BaCaZn₂ (No. 160) by PET-MAD-S 1.6 (machine-learned potential) -> mean atomic volume 34 A^3/atom
Ti₂Nb₆C₄AsP₃ (No. 8) by SevenNet-0 (machine-learned potential) -> mean atomic volume 14 A^3/atom
HfMn₂Sb₂ (No. 139) by HSEsol -> mean atomic volume 20 A^3/atom
HgTaNi₂ (No. 123) by SevenNet-l3i5 (machine-learned potential) -> mean atomic volume 15 A^3/atom
inverse Heusler Mn2CoGe (F-43m), -2.25% biaxial strain in the (001) plane by PBEsol -> mean atomic volume 11 A^3/atom
NiCo6Ge (P-6m2), +0.75% biaxial strain in the (0001) plane by vdW-DF2 -> mean atomic volume 12 A^3/atom
BaNbS₃ (No. 221), (001)-plane biaxial strain: +1% by r²SCAN+SOC -> mean atomic volume 24 A^3/atom
Co3AgPt2Sb6 (R-3) by PET-OMat-S (machine-learned potential) -> mean atomic volume 19 A^3/atom
ZrTi5S8 (Cmmm), -1.5% uniaxial strain along [001] by GFN1-xTB (tight binding) -> mean atomic volume 17 A^3/atom
CsRbV₂N₄ (No. 216), (001)-plane biaxial strain: -1.2% by PBEsol -> mean atomic volume 17 A^3/atom
Y2MnZrS6 (R3) by HSE06 -> mean atomic volume 23 A^3/atom
antiperovskite Mn₄N (No. 221) by r²SCAN+rVV10 -> mean atomic volume 12 A^3/atom; vs expt.: volume = 11.57 Å³/atom (diffraction)
MnIn2SnO6 (R3), +3% biaxial strain in the (10-10) plane by r²SCAN -> mean atomic volume 13 A^3/atom
γ′-Ni₃Al (No. 221), (001)-plane biaxial strain: -1% by r²SCAN -> mean atomic volume 11 A^3/atom
ZrFe2Ge (Fm-3m) by r²SCAN -> mean atomic volume 13 A^3/atom
As₄GeS₈ (No. 216), at 3 gigapascals by PET-OMat-S (machine-learned potential) -> mean atomic volume 22 A^3/atom
gamma-MoC (P-6m2), +2% uniaxial strain along [1-100] by SCAN -> mean atomic volume 10 A^3/atom
AgCuCdSiTe₄ (No. 82) by r²SCAN -> mean atomic volume 30 A^3/atom
Ti₂V₂C₃ (No. 160), at 3 gigapascals by GFN1-xTB (tight binding) -> mean atomic volume 10 A^3/atom
In₆P₃AsSb₂ (No. 156) by r²SCAN -> mean atomic volume 29 A^3/atom
Cd₂ZnS₂Te (No. 156), uniaxial strain ε = +0.75% along [11̄00] by LDA -> mean atomic volume 25 A^3/atom
AuCl₃ (No. 14), at 8 gigapascals by HSE06+D3 -> mean atomic volume 20 A^3/atom; vs expt.: AuCl3 (P21/c) at ambient pressure: volume = 26.81 Å³/atom (diffraction)
Pt₄Ni₅ (No. 12), non-spin-polarized by PBEsol -> mean atomic volume 13 A^3/atom
BaInO₃ (No. 221) by r²SCAN -> mean atomic volume 15 A^3/atom
WIr₂Ga (No. 123) by MACE-MPA-0 (machine-learned potential) -> mean atomic volume 15 A^3/atom
MgSc₂S₄ (No. 227), uniaxial strain ε = +1.5% along [001] by PBEsol -> mean atomic volume 21 A^3/atom; vs expt.: unstrained MgSc2S4 (Fd-3m): volume = 21.43 Å³/atom (diffraction)
W2Co3Ag3 (Amm2), at 5 GPa by r²SCAN -> mean atomic volume 14 A^3/atom
V₂Mn (No. 139) by MACE-MPA-0 (machine-learned potential) -> mean atomic volume 12 A^3/atom
palmierite-type Ba₃Nb₂O₈, at 4.5 gigapascals by HSE06 -> mean atomic volume 16 A^3/atom; vs expt.: Ba3Nb2O8 (R-3m) at ambient pressure: volume = 17.29 Å³/atom (diffraction)
VTi₅Al₂ (No. 166) by PBEsol -> mean atomic volume 16 A^3/atom
Ti₂Ir₄Ni₂B (No. 139) by r²SCAN -> mean atomic volume 13 A^3/atom
HfTiO4 (I-4m2) by PBEsol+U -> mean atomic volume 13 A^3/atom